1. In$_{2}$AsSb (Pm, #6), neutral vacant In site (Va$_{\mathrm{In}}$) (site 6 of 6), relative to the pure elements, supercell of 24 atoms: DFT (LDA) (remark: doubtful: it includes the strain energy of another functional's geometry) defect formation enthalpy ΔH$_{f}$ 3.3 eV
2. NaBGeO$_{4}$ (I$\bar{4}$, #82): DFT-PBEsol E$_{form}$ -2.1 eV/atom
3. Ca$_{2}$InBi$_{5}$ (I4/mmm, #139), neutral In-on-Bi antisite (In$_{\mathrm{Bi}}$) (next to 8 Bi and 4 Ca), 32-site supercell: DFT-HSE06 density of states N(E) averaged over approximately E$_{F}$ ± 0.4 eV 0.418 states/eV per atom
4. TiAu, (100) surface slab, t ≈ 14 Å, outermost Au atoms replaced with Ag: DFT-HSE06 (remark: doubtful) work function φ 4.1 eV
5. Ca$_{2}$LaY (P4mm, #99), (110) face, 7.9-Å-thick slab: DFT-PBEsol work function φ 2.9 eV
6. Sc2Al3SiGe (Cm): DFT (LDA) E$_{form}$ -0.6 eV/atom
7. CuAgRhI$_{6}$ (R3, #146): r2SCAN+D3(BJ) cell volume per atom 31 Å^3/atom
8. Mg$_{4}$RhCu$_{3}$ (P4/mmm, #123), neutral Mg-on-Cu antisite (Mg$_{\mathrm{Cu}}$) (site 1 of 3), 32-site supercell: DFT-r2SCAN density of states N(E) averaged over approximately E$_{F}$ ± 0.4 eV 0.372 states/eV per atom
9. CsKNa2Mg4Bi4 (I4mm): PET-MAD-S 1.6+D3(BJ) (machine-learned potential) arithmetic mean of the Voigt and Reuss shear moduli 10.92 GPa, Hill Young's modulus E$_{H}$ 26.80 GPa, highest phonon frequency at q = 0 for the cell used in the calculation 287.2 cm^-1, mixing energy relative to KNaMg$_{2}$Bi$_{2}$ and CsNaMg$_{2}$Bi$_{2}$ in the P4mm structure 11.08 meV atom⁻¹, ν (Hill average) 0.228, isotropic aggregate V$_{P}$ 2.526 km s⁻¹
10. scheelite LiYF$_{4}$: DFT (LDA) (remark: doubtful) harmonic mean of the directional hole effective masses 8.288 m0
11. TiMoSe$_{4}$ (C2/m, #12): r2SCAN+D3(BJ) E$_{form}$ -0.9 eV/atom
12. LaAuS$_{2}$ (C2/m, #12), substitutional Pr impurity at the La site (Pr$_{\mathrm{La}}$), on 1 of 9 sublattice sites: DFT-r2SCAN energy of substitution 0.4 eV
13. TiTa$_{3}$Nb$_{2}$C$_{3}$ (P3m1, #156), neutral vacant Ti site (Va$_{\mathrm{Ti}}$), relative to the pure elements, supercell of 36 atoms: DFT-HSE06 (remark: doubtful: it includes the strain energy of another functional's geometry) defect formation enthalpy ΔH$_{f}$ 5.6 eV
14. Sc$_{4}$Pd$_{2}$AuAg (R$\bar{3}$m, #166), neutral vacant Pd site (Va$_{\mathrm{Pd}}$), relative to the pure elements, supercell of 32 atoms: DFT-r2SCAN defect formation enthalpy ΔH$_{f}$ 2.3 eV
15. Ba$_{2}$CuO$_{4}$ (I4/mmm, #139), (001) face, 12.8-Å-thick slab: DFT-r2SCAN specific surface energy 0.4 J m⁻²
16. Sc$_{3}$Ti$_{5}$N$_{8}$ (R$\bar{3}$m, #166): DFT-r2SCAN density of states N(E) averaged over approximately E$_{F}$ ± 0.4 eV 0.353 states/eV per atom
17. La$_{5}$CS$_{4}$ (I4/m, #87): MACE-MPA-0 (machine-learned potential) E$_{form}$ -1.8 eV/atom
18. Ta$_{2}$C (P$\bar{3}$1m, #162), (10$\bar{1}$0) face, 7.8-Å-thick slab: DFT-HSE06 (remark: doubtful: it includes the strain energy of another functional's geometry) specific surface energy 3.6 J m⁻²
19. RbYIn$_{2}$Cl$_{6}$ (R3, #146), substitutional S impurity at the Cl site (S$_{\mathrm{Cl}}$) (site 2 of 2), on 1 of 24 sublattice sites: DFT-PBEsol total spin magnetic moment of the cell 1 μ_B, maximum site-projected spin moment 0.247 μ_B
20. PtSn4-type IrSn$_{4}$, (010) face, 11.5-Å-thick slab: DFT-HSE06 calculated band gap E$_{g}$ 0.0 eV; vs measured: bulk IrSn4 (I41/acd): band gap 0 eV (a metal, no gap)
21. MnAu$_{2}$Al (P4/mmm, #123), neutral Mn-on-Al antisite (Mn$_{\mathrm{Al}}$), 32-site supercell: PBEsol+DMFT (remark: not the ground state) largest persistent d-electron local moment in the paramagnet 3.971 μ_B, largest instantaneous d-shell magnetic moment 4.050 μ_B
22. Al$_{4}$ZrTiO$_{10}$ (Amm2, #38), neutral vacant O site (Va$_{\mathrm{O}}$) (next to 2 Al and 2 Ti), 48-site supercell: DFT-PBEsol calculated largest eigenvalue gap in the neighborhood of the Fermi level 2.250 eV, calculated energy separation between the highest filled and lowest empty states 1.160 eV
23. CoNbGe2 (P4/nmm), (100) surface, 5.5 Å film: PET-OMat-S (machine-learned potential) specific surface energy 1.8 J m⁻²
24. YRh$_{2}$B$_{2}$C (I4/mmm, #139), (100) face, 7.5-Å-thick slab: rev-vdW-DF2 (remark: doubtful: it includes the strain energy of another functional's geometry) specific surface energy 2.2 J m⁻²
25. Ba$_{2}$TiMnSe$_{6}$ (P$\bar{3}$m1, #164): SevenNet-0 (machine-learned potential) (remark: not the ground state) E$_{form}$ -1.3 eV/atom
26. Mg$_{7}$ScRh$_{2}$Ag$_{6}$ (I4mm, #107): PBEsol+DMFT largest persistent d-electron local moment in the paramagnet 0.044 μ_B, largest instantaneous d-shell magnetic moment 1.041 μ_B, quasi-particle mass in units of the bare band mass 1.016
27. Ba$_{2}$SrGe$_{6}$ (Immm, #71): DFT-PBEsol incompressibility 36 GPa
28. In3Ga4P6As (Cm), neutral P vacancy (site 6 of 6), 28-atom cell: DFT-HSE06 calculated largest eigenvalue gap in the neighborhood of the Fermi level 0.804 eV, calculated energy separation between the highest filled and lowest empty states 0.000 eV
29. Fe$_{4}$Pt$_{4}$Ni (I4/mmm, #139): EAM (force field) arithmetic mean of the Voigt and Reuss shear moduli 50.66 GPa, Hill Young's modulus E$_{H}$ 140.3 GPa, elastic modulus C$_{11}$ 295.8 GPa, elastic modulus C$_{12}$ 124.7 GPa, elastic modulus C$_{13}$ 184.2 GPa, elastic modulus C$_{33}$ 242.2 GPa
30. C11b Ti$_{2}$Pd, substitutional Ir impurity at the Ti site (Ir$_{\mathrm{Ti}}$), on 1 of 18 sublattice sites: DFT-r2SCAN density of states N(E) averaged over approximately E$_{F}$ ± 0.4 eV 0.798 states/eV per atom
31. Sr$_{2}$MgIn$_{2}$ (P4/mbm, #127), (100) face, 15.8-Å-thick slab: PET-OMat-S (machine-learned potential) specific surface energy 0.5 J m⁻²
32. tilasite (CaMgAsO$_{4}$F), substitutional Sb impurity at the As site (Sb$_{\mathrm{As}}$), on 1 of 4 sublattice sites: DFT (LDA) calculated largest eigenvalue gap in the neighborhood of the Fermi level 3.633 eV, calculated energy separation between the highest filled and lowest empty states 3.633 eV